Computed values

The (110) surface of VNi2Al (P4/mmm) (9.3 Å film) was studied in DFT-PBEsol, where its mean distance to the nearest neighbour equals 2.418 Å, its distance between the film's outermost nuclei equals 7.952 Å and its shortest distance between two atoms equals 2.337 Å.
the orthorhombic Zn2GaNO2(100) surface (Cmc2_1) (4.8 Å film) was studied in DFT (LDA), where its electron affinity equals 4.2 eV.
Within DFT (r2SCAN), a neutral C vacancy (next to 3 Nb and 3 Ti) in Ti2WNb2C5 (R3m) (40-atom cell, from the pure elements) is found to have a defect formation energy of 0.8 eV.
CrB-type vanadium monoboride was studied in PET-OMAD-S (machine-learned potential), where its volume equals 9 Å³ per atom. Measurements on it find a volume of 9.43 Å³/atom (diffraction).
the trigonal Ca2MgAg3(10-10) surface (P-3m1) (8.7 Å film) was studied in DFT-PBEsol, where its calculated band gap equals 0.0 eV.
Within HSE03, the (100) face of orthorhombic strontium zinc oxide (SrZnO2) (Pnma) (11.6 Å film) (remark: doubtful: the cells may differ in a second way, such as a distortion that only some of them made, so their differences needn't come from the stated change) is found to have a calculated band gap of 2.3 eV. In the lab, SrZnO2 (Pnma) shows a band gap of 3.95 eV (nanostructure, optical absorption edge).
A neutral H interstitial in Ta2NbMoB4 (Amm2) (24-atom cell, from the pure elements) was studied in DFT-PBEsol, where its defect formation energy equals 0.7 eV.
A Ca-on-Na substitution in rhombohedral NaAg2BiBr6 (R3) (1 in 4) was studied in DFT (r2SCAN), where its lattice constant a equals 7.288 Å, its lattice constant c equals 19.84 Å, its mean distance from the doped site to its 6 nearest neighbours equals 2.910 Å and its change in volume per atom equals 0.810 %.
Within r2SCAN+D3(BJ), a two-dimensional crystal of rhombohedral Sb2S2Te (R-3m) (2 layers) is found to have an ionization potential of 5.9 eV.
Within hybrid DFT (HSE06), a neutral P vacancy defect (next to 3 Cu) in hexagonal Sr2NiCuP2 (P-6m2) (24-atom cell) (remark: doubtful) is found to have a density of states within about 0.4 eV of the Fermi level of 0.205 states/eV per atom.
tetragonal Hf2SiGeO8 (I-4m2) was studied in DFT (LDA), where its mean electron mass equals 0.60 electron masses.
A neutral N vacancy defect in rhombohedral CaZrN2 (R-3m) (28-atom cell, from the pure elements) was studied in hybrid DFT (HSE06) (remark: doubtful: it includes the strain energy of another functional's geometry), where its defect formation energy equals 3.7 eV.
Within DFT-PBEsol, a Hf-on-Pu substitution in trigonal plutonium trihydride (PuH3) (P-3m1) (1 in 12) is found to have a substitution energy of -0.3 eV.
Within hybrid DFT (HSE06), a neutral La vacancy defect (12-fold site) in monoclinic La2Zn2Al3 (P2_1/m) (28-atom cell) is found to have a density of states within about 0.4 eV of the Fermi level of 0.488 states/eV per atom.
Within hybrid DFT (HSE06), the monoclinic TaAu5(110) surface (C2/m) (5.6 Å film) is found to have a work function of 4.8 eV.
Within DFT-PBEsol, a neutral C vacancy defect in cubic Ti3GaC (Pm-3m) (40-atom cell, from the pure elements) is found to have a defect formation energy of 2.4 eV.
Bi substituting for Sn in Ag2HgSnS4 (Pmn21) (1 in 4) was studied in r2SCAN+D3(BJ)-ATM, where its net spin moment of the cell equals 0.979 μB and its largest spin moment on one atom equals 0.168 μB.
trigonal Sn7Ge4Si (P3m1) was studied in DFT (LDA), where its density of states within about 0.4 eV of the Fermi level equals 0.097 states/eV per atom.
Within DFT-PBEsol, monoclinic Cu4AlGa3O8 (C2/m) is found to have a mean electron mass of 0.51 electron masses.
tetragonal BaLa2Zn3 (P4/mmm) was studied in PET-OMAD-S (machine-learned potential) (remark: doubtful: it relaxed to a cell whose proportions differ from the given one's by over 8%), where its bulk modulus equals 40 GPa.
Within SCAN+rVV10, the (010) surface of IrIn3 (Pnma) (12.5 Å film) (remark: doubtful: it includes the strain energy of another functional's geometry) is found to have a surface energy of 1.1 J/m².
orthorhombic HfZrNi2GaSb (Fdd2) was studied in SevenNet-l3i5 (machine-learned potential), where its energy of formation equals -0.7 eV per atom.
ScTiSnN (P-3m1) was studied in BEEF-vdW, where its density of states within about 0.4 eV of the Fermi level equals 0.511 states/eV per atom.
Within DFT (LDA), tetragonal Y3AuZn2 (P4/mmm) is found to have a density of states within about 0.4 eV of the Fermi level of 0.806 states/eV per atom.